When ZrSe3 (P21/m) is calculated with r2SCANh, the static permittivity is 11.
We ran r2SCAN+D4 on Ca3Ga3TaSi2O14 (P321) and found that its static permittivity is 24. Experimentally, it has a static permittivity of 17.5 (in the basal plane, impedance).
We ran r2SCAN0 on 1T-ZrS$_{2}$ and found that its static permittivity is 25. When it is measured, the static permittivity is 34.5 (in the basal plane, infrared reflectivity).
When spinel MnFe2O4 (Fd-3m) is calculated with PBE0, the static permittivity is 18. Experiment gives MnFe2O4 (Fd-3m) a static permittivity of 15 (jacobsite, mineral, radio to microwave frequency).